Compound; Symmetry; System; Theory; Remark; Result; observed
ZrNbN2; P-6m2; -; optB88-vdW; -; volume 11 Å³ per atom; -
InS; P6_3mc; -; LDA; -; volume 27 Å³ per atom; InS (Pnnm): volume = 23.29 Å³/atom (diffraction)
Sn2Si3CGe4; R3m; at 4 GPa; PBEsol; -; density of states within about 0.2 eV of the Fermi level 0.159 states/eV per atom; -
Sn3SeTe2; P-3m1; -; PET-OMAD-S (machine-learned potential); -; lowest optical phonon at the zone centre (negative if imaginary) 28.82 cm⁻¹; -
MoReS2Te2; Pm; at a pressure of 2 GPa; PBE+D3(BJ); -; "lattice constant a 5.746 Å; lattice constant b 3.222 Å; lattice constant c 13.00 Å; density 8.319 g/cm³; mean distance to the nearest neighbour 2.485 Å; shortest distance from Re to its first shell of neighbours 2.340 Å"; -
GaSbBN3; P3m1; -; PET-OMAD-S (machine-learned potential); -; formation energy 0.0 eV per atom; -
Tl3SbTe3; R3m; [1-100]–[0001] shear strain: +4.5%; PBE; -; mean electron effective mass 0.20 electron masses; -
HfZrO4; -; sheet, +2% uniaxial strain in its plane, at right angles to a shortest lattice vector; HSE06@PBE; -; calculated band gap 6.4 eV; -
LiInTe2; R3m; -; PBEsol; -; volume 32 Å³ per atom; -
WTiO4; Cmmm; -; LDA; -; longest distance from W to its first shell of neighbours 2.000 Å; -
Co2Pt3Si10; I4/mmm; -; r2SCAN; -; "lattice constant a 3.860 Å; lattice constant c 29.06 Å; density 7.547 g/cm³; mean distance to the nearest neighbour 2.373 Å; shortest distance from Si to its first shell of neighbours 2.313 Å; longest distance from Si to its first shell of neighbours 2.730 Å"; -
ZrWMo2N4; P2/m; +3% uniaxial strain parallel to [010]; PBE; -; density of states within about 0.2 eV of the Fermi level 0.463 states/eV per atom; -
NiAs-type SnCu; P63/mmc; at 6 GPa; PBEsol; -; change in volume -5.578 %; -
MoFeSn; P6_3/mmc; -; PBEsol; -; formation energy 0.2 eV per atom; -
Sc2AlInN4; C2; -; PBE; doubtful: it includes the strain energy of another functional's geometry; energy relative to the Pmm2 order -14.41 meV/atom; -
Sr2FeTeO6; Fm-3m; -; r²SCAN+rVV10; doubtful; "density of states within about 0.2 eV of the Fermi level 0.088 states/eV per atom; spin polarisation near the Fermi level -68.51 %"; -
Sc2BiAlO6; P-6m2; -; PBEsol; -; volume 13 Å³ per atom; -
ScTeCl; -; sheet; HSE06; -; calculated band gap 3.0 eV; -
AlB4N5; R3m; -; GFN1-xTB (tight binding); -; "shear modulus (Hill average) 211.0 GPa; Young's modulus (Hill average) 510.2 GPa; elastic constant C11 613.0 GPa; elastic constant C12 134.8 GPa; elastic constant C13 120.1 GPa"; -
Al2NCl; P3m1; at a pressure of 8 GPa; rVV10; -; volume 16 Å³ per atom; -
Zn3SiS; P3m1; -; r2SCAN; -; volume 19 Å³ per atom; -
RuNiGeSi; P2_1; -; PW91; -; volume 13 Å³ per atom; -
Sc2InGaO6; R3; biaxially strained by -0.75% in the (10-10) plane; MACE-MPA-0 (machine-learned potential); -; "energy relative to the unstrained cell 1.101 meV/atom; mean in-plane stress, positive in tension -1.992 GPa"; -
NbWS2Te2; -; 2D form, biaxially strained in plane by -0.5%; PBEsol; -; density of states within about 0.2 eV of the Fermi level 0.798 states/eV per atom; -
Pt2Ge; P6_3/mmc; -; PW91; -; density of states within about 0.2 eV of the Fermi level 0.534 states/eV per atom; -
WMoTe4; P-6m2; -1.5% biaxial strain in the (0001) plane, other dimensions held; rev-vdW-DF2; -; "energy relative to the unstrained cell 5.913 meV/atom; mean in-plane stress, positive in tension -2.510 GPa"; -
Ga2CS; P3m1; biaxially strained by +1.2% in the (10-10) plane; HSE06@PBE; -; calculated smallest direct gap 1.928 eV; -
Mg2ZnO3; P-6m2; -1.2% uniaxial strain parallel to [1-100]; PBEsol; -; volume 11 Å³ per atom; -
2H-CuInO2; P6_3/mmc; -; LDA; -; volume 13 Å³ per atom; CuInO2 (R-3m): volume = 13.60 Å³/atom (diffraction)
RuFe2Pd; P4/mmm; -2.4% uniaxial strain along [100], other dimensions held; PBEsol; doubtful; "mean distance to the nearest neighbour 2.529 Å; shortest distance from Pd to its first shell of neighbours 2.569 Å; longest distance from Pd to its first shell of neighbours 3.010 Å"; -
Sm11Ni4In9; Cmmm; -; PBE; -; formation energy -0.5 eV per atom; -
InGaSeTe; Fmmm; +2.25% biaxial strain in the (001) plane, other dimensions held; PBE; -; "energy relative to the unstrained cell 4.760 meV/atom; mean in-plane stress, positive in tension 1.232 GPa"; -